We ran HSE on rhombohedral magnesium cyanamide (R-3m) and found that its cell volume per atom is 10.9 Å3/atom.
When monoclinic Mg2ZrO4 (C2/m) is calculated with PET-OMAD-S (machine-learned potential), the cell volume per atom is 12.9 Å3/atom.
In experiments on unstrained CdSe (P63mc), the volume is 28.05 Å³/atom (diffraction). We ran GGA-PBEsol on wurtzite cadmium selenide (-1.5% uniaxial strain along [11-20]) and found that its cell volume per atom is 28.0 Å3/atom.
We ran AM05 on tetragonal In2SbBi (I-42d) and found that its cell volume per atom is 36.6 Å3/atom.
We ran LDA on monoclinic Sc2AsPSe8 (C2) and found that its cell volume per atom is 23.6 Å3/atom.
When rhombohedral HfLi3CuZn (R3m) is calculated with PET-OMat-S (machine-learned potential), the cell volume per atom is 14.7 Å3/atom.
When Ba2ZnCd (P4/mmm) is calculated with WC, the cell volume per atom is 33.7 Å3/atom.
When Ta4NiPd5 (Cmmm) is calculated with r²SCAN, the cell volume per atom is 15.5 Å3/atom.
When monoclinic GaAl3P2NAs (Pm) is calculated with r2SCAN+D3(BJ), the cell volume per atom is 17.9 Å3/atom.
We ran HSE on tetragonal Si7C (P-4m2) and found that its cell volume per atom is 17.2 Å3/atom.
We ran r2SCAN+rVV10 on orthorhombic MoAu5 (Cmmm) (remark: not the ground state) and found that its cell volume per atom is 17.3 Å3/atom.
We ran PET-MAD-S 1.6 (machine-learned potential) on hexagonal InCu (P63/mmc) (at 20 GPa) and found that its cell volume per atom is 15.7 Å3/atom.